{"formula": "YSc2N3", "sg": "P-3m1", "case": "(10-10) surface, 11.3 Å film", "xc": "DFT-PBEsol", "work function φ [eV]": 3.64}
{"formula": "Nb2TaCN2", "sg": "Immm, #71", "xc": "DFT-PBE", "E_f [eV per atom]": -0.90}
{"formula": "PdRuSi4", "sg": "R-3m, #166", "xc": "PET-OMat-S (machine-learned potential)", "average volume per atom [Å3/atom]": 15.7}
{"formula": "delta-WN (11-20)", "sg": "P-6m2, #187", "case": "film 8.6 angstroms in thickness", "xc": "DFT-PBE", "density of states at the Fermi level [states/eV per atom]": 0.488}
{"formula": "Nb3Sb", "sg": "Pm-3n", "lab value": "Debye temperature 345 K (by calorimetry)", "xc": "PET-OMat-S (machine-learned potential)", "longitudinal sound velocity v_l (polycrystalline) [km s⁻¹]": 5.032, "aggregate shear-wave velocity V_S [km s⁻¹]": 2.442, "Debye temperature derived from elastic moduli [K]": 307.1}
{"formula": "FeBi2ScO6", "sg": "R3, #146", "xc": "DFT (r2SCAN)", "remark": "not the ground state", "incompressibility [GPa]": 97}
{"formula": "Sb2SeTe2", "sg": "R3m, #160", "case": "2D form, 1 monolayer", "xc": "PBE+D3(BJ)", "cleavage energy [J m⁻²]": 0.48}
{"formula": "ZnMn3F8", "sg": "P2/m, #10", "xc": "DFT (LDA)", "hole effective mass (harmonic mean over directions) [m0]": 3.283, "maximum site-projected spin moment [μ_B]": 4.879}
{"formula": "Ta2VC3", "sg": "P-3m1", "xc": "DFT-PBE", "average volume per atom [Å3/atom]": 10.5}
{"formula": "Sn3Ge4Si3", "sg": "R3m, #160", "case": "neutral Ge-on-Sn antisite (GeSn) (next to 1 Ge and 3 Si), 30-atom host supercell, chemical potentials taken from the elemental phases", "xc": "PET-OMAD-S+D3(BJ) (machine-learned potential)", "defect formation energy [eV]": -0.18}
{"formula": "In2Sn", "case": "(001) film, about 7 Å thick ({110} on the underlying tetragonal axes), with Ga for the outermost In", "xc": "DFT-PBEsol", "average DOS within approximately ±0.2 eV of the Fermi level [states/eV per atom]": 0.430}
{"formula": "Ge (001)", "case": "d_slab = 10.0 Å, hydrogen termination", "xc": "DFT (LDA)", "surface energy γ relative to the bulk crystal and gas-phase H2 [J m⁻²]": 0.266}
{"formula": "Cd2ZnSSe2", "sg": "Cm", "xc": "DFT (r2SCAN)", "lattice parameter a [Å]": 15.34, "unit-cell edge length b [Å]": 4.151, "c-axis lattice parameter [Å]": 10.02, "lattice angle β of the conventional cell [deg]": 105.5}
{"formula": "CaBGeP (100)", "sg": "P4/nmm, #129", "case": "film 6.0 angstroms in thickness", "xc": "DFT (LDA)", "remark": "doubtful: it includes the strain energy of another functional's geometry", "E_surf [J m⁻²]": 0.93}
{"formula": "SnTiSe4", "sg": "C2/m, #12", "case": "2D form, 1 monolayer", "xc": "MACE-MPA-0 (machine-learned potential)", "remark": "doubtful: it includes the strain energy of another functional's geometry", "E_f [eV per atom]": -0.68}
{"formula": "CrPbO4 (010)", "sg": "Cmmm, #65", "case": "film 13.4 angstroms in thickness", "xc": "DFT-PBEsol", "average DOS within approximately ±0.2 eV of the Fermi level [states/eV per atom]": 0.417, "spin polarization near the Fermi level [%]": 88.90, "maximum site-projected spin moment [μ_B]": 1.992}
{"formula": "GaInN2", "sg": "Cm, #8", "xc": "DFT-PBEsol", "average volume per atom [Å3/atom]": 13.3}
{"formula": "GaAl3O6", "sg": "Cm, #8", "xc": "DFT-PBEsol", "average volume per atom [Å3/atom]": 9.8}
{"formula": "WC-type TaC (11-20)", "sg": "P-6m2, #187", "case": "film 9.2 angstroms in thickness", "lab value": "TaC (Fm-3m): work function 4.38 eV", "xc": "DFT-PBEsol", "work function φ [eV]": 3.88}
{"formula": "Sc2InN3", "sg": "P-3m1", "xc": "DFT-PBEsol", "lattice parameter a [Å]": 3.218, "c-axis lattice parameter [Å]": 7.769, "calculated density [g/cm3]": 5.880, "avg. NN distance r_NN [Å]": 2.246, "min. internuclear distance [Å]": 2.228}
{"formula": "ZnMgTe2 (11-20)", "sg": "R3m, #160", "case": "film 4.4 angstroms in thickness", "xc": "PBEsol+D3", "calculated direct gap E_g,dir [eV]": 2.969}
{"formula": "Ti2SiGe", "sg": "Pm, #6", "xc": "DFT-PBEsol", "average DOS within approximately ±0.4 eV of the Fermi level [states/eV per atom]": 0.582}
{"formula": "CaF2", "sg": "I4/mmm, #139", "case": "neutral F vacancy (VF), Ca-rich chemical potentials, 24 atoms per supercell, biaxial ε_∥ = +1% in (001)", "xc": "DFT-PBE", "defect formation energy [eV]": 0.67}
{"formula": "AlGaNAs", "sg": "R3m, #160", "case": "Te substituting for As (TeAs), substitution level 1/7", "xc": "DFT (r2SCAN)", "average DOS within approximately ±0.4 eV of the Fermi level [states/eV per atom]": 0.083}
{"formula": "Cu2SrO2", "sg": "Fddd, #70", "xc": "DFT-PBE", "lattice parameter a [Å]": 7.854, "unit-cell edge length b [Å]": 7.855, "c-axis lattice parameter [Å]": 9.862}
{"formula": "Au (001)", "case": "film 10.4 angstroms in thickness", "lab value": "Au (Fm-3m): mean surface energy 1.41 J/m² (near melting point)", "xc": "DFT (r2SCAN)", "remark": "doubtful: it includes the strain energy of another functional's geometry", "E_surf [J m⁻²]": 1.05}
{"formula": "ScYN2", "sg": "C2/m, #12", "xc": "DFT-PBEsol", "lowest optical-branch frequency at the BZ center (negative for an imaginary mode) [cm-1]": 98.59}
{"formula": "LiNbO3-type MgSiO3 (11-20)", "case": "film 4.8 angstroms in thickness", "xc": "r2SCAN+rVV10", "electron affinity χ [eV]": 2.57}
{"formula": "GaInAs2", "sg": "P3m1, #156", "xc": "DFT (r2SCAN)", "lattice parameter a [Å]": 4.151, "c-axis lattice parameter [Å]": 13.72}
{"formula": "BiCdO2Br", "sg": "P21/m, #11", "xc": "DFT-PBEsol", "lattice parameter a [Å]": 6.364, "unit-cell edge length b [Å]": 4.183, "c-axis lattice parameter [Å]": 7.581}
{"formula": "tetragonal LaOBiS2", "case": "2D form, 2L", "xc": "PBE+D3(BJ)", "ionization potential (IP) [eV]": 5.15}
{"formula": "Al3GaAs4", "sg": "Amm2, #38", "xc": "DFT (r2SCAN)", "lattice parameter a [Å]": 4.014, "unit-cell edge length b [Å]": 8.028, "c-axis lattice parameter [Å]": 11.35}